Calculated properties

1. BaGe2PbRh (Fmm2, #42): DFT-HSE06 V/N 23.5 Å3/atom
2. C14 Be2Re: DFT-r2SCAN V/N 9.7 Å3/atom
3. TiSnS4 (Imma): PET-MAD-S 1.6 (machine-learned potential) V/N 21.9 Å3/atom
4. Ir3Ta (R-3m, #166): SevenNet-0 (machine-learned potential) V/N 15.2 Å3/atom; vs measured: Ir3Ta (Pm-3m): volume = 14.70 Å³/atom (diffraction)
5. Ag2PdY3 (P-3m1, #164): DFT-r2SCAN V/N 23.0 Å3/atom
6. Ta2Nb3Au (Cmmm): SevenNet-l3i5 (machine-learned potential) V/N 18.3 Å3/atom
7. OSc2Zr (Cmmm, #65): DFT-PBEsol V/N 17.0 Å3/atom
8. Al3NiPtRu (P4mm, #99): DFT-PBEsol V/N 13.1 Å3/atom